Task: estimate the r2SCAN result for Ga₄N₅Sc [P3m1, #156].
Answer: volume 11 Å³/atom

Task: estimate the r2SCAN+rVV10 result for Bi₂FeTe₅Zn [C2/m, #12].
Answer: volume 31 Å³/atom

Q: What does r2SCAN+U give for BaCa₂CuFe₂O₇ [P4/mmm, #123]?
A: The volume is 12 Å³/atom.

Q: What does r2SCAN give for InVO4 [Pban]?
A: The volume is 11 Å³/atom.
As measured, InVO4 (Cmcm) has a volume of 13.53 Å³/atom (diffraction).

Task: estimate the r2SCAN result for Co₂Ga₅Mn [R3̄m, #166].
Answer: volume 15 Å³/atom

Q: What does r2SCAN give for Ge3WN6 [R-3m]?
A: The volume is 12 Å³/atom.

Q: What does r2SCAN+rVV10 give for Fe2TeSe3 [Pm]?
A: The volume is 17 Å³/atom.

Task: estimate the r2SCAN+U result for NiO₅V₂ [C2/c, #15].
Answer: volume 12 Å³/atom

Task: estimate the r2SCAN+rVV10 result for AsLaMnTe [Pmmn, #59].
Answer: volume 27 Å³/atom

Task: estimate the r2SCAN result for CoRh₂Zr [Cmcm, #63].
Answer: volume 15 Å³/atom

Q: What does r2SCAN give for In₂S₈TiZr₃ [R3̄m, #166]?
A: The volume is 25 Å³/atom.

Task: estimate the r2SCANh result for Cs₃InMgSn₃ [P2₁/m, #11].
Answer: volume 47 Å³/atom

Task: estimate the r2SCAN result for GeHf₆ [P1, #1].
Answer: volume 21 Å³/atom

Q: What does r2SCAN give for CaHfO [P3̄m1, #164]?
A: The volume is 17 Å³/atom.

Task: estimate the r2SCAN+U result for CuWO4 [P2/c].
Answer: volume 11 Å³/atom
Experiment gives CuWO4 (P-1) a volume of 11.02 Å³/atom (diffraction).

Q: What does r2SCAN+rVV10 give for TbInSiO5 [P-1]?
A: The volume is 12 Å³/atom.